tetragonal MgBe3Se4 (space group P-4m2, No. 115) was studied in r²SCAN, where its ΔEf equals -1.02 eV per atom.

Within r²SCAN, hexagonal Nb2FeAl3 (space group P63/mmc, No. 194) is found to have a ΔEf of -0.41 eV per atom.

monoclinic LaZn3As3 (space group C2/m, No. 12) was studied in r²SCAN, where its ΔEf equals -0.68 eV per atom.

Within r²SCAN, cubic RuSb2 (ruthenium diantimonide) (space group Pa-3, No. 205) is found to have a ΔEf of 0.05 eV per atom. Experiment gives RuSb2 (Pnnm) a formation enthalpy of -50.4 kJ/mol (give or take 0.016, by direct synthesis calorimetry).

KCo2S2 (space group I4/mmm) was studied in r²SCAN, where its ΔEf equals -0.74 eV per atom.

Within r²SCAN, monoclinic CeBiHf6Si8O32 (space group Cm, No. 8) is found to have a ΔEf of -3.23 eV per atom.

orthorhombic Sr4Bi6O13 (space group Amm2, No. 38) was studied in r2SCAN+rVV10, where its ΔEf equals -2.01 eV per atom.

trigonal LiSr7Ir16O48 (space group P31m, No. 157) was studied in r²SCAN, where its ΔEf equals -1.34 eV per atom.

Within r²SCAN, rhombohedral ordered Na0.5Li0.5Pt2Al4 (space group R-3m, No. 166) is found to have a ΔEf of -0.86 eV per atom.

Within r2SCAN+U, TiP2O7 (space group Pa-3) is found to have a ΔEf of -2.73 eV per atom.

Within r²SCAN, tetragonal FePd6Pt4Cd (space group P4/mmm, No. 123) is found to have a ΔEf of -0.12 eV per atom.

Within r²SCAN, tetragonal Na2Si2O5 (sodium disilicate) (space group I4cm, No. 108) is found to have a ΔEf of -2.64 eV per atom. Experimentally, Na2Si2O5 (SOL-A) has a formation enthalpy of -590.36 kcal/mol (298 K).

Within r²SCAN, monoclinic Sr5Rh16O32 (space group Cm, No. 8) is found to have a ΔEf of -1.32 eV per atom.

rhombohedral OsPtAg (space group R-3m, No. 166) was studied in r²SCAN, where its ΔEf equals 0.02 eV per atom.

Within r²SCAN, orthorhombic CaTiN2 (space group Cmc21, No. 36) is found to have a ΔEf of -1.61 eV per atom.

orthorhombic TiPt5Cu4 (space group Cmmm, No. 65) was studied in r²SCAN, where its ΔEf equals -0.45 eV per atom.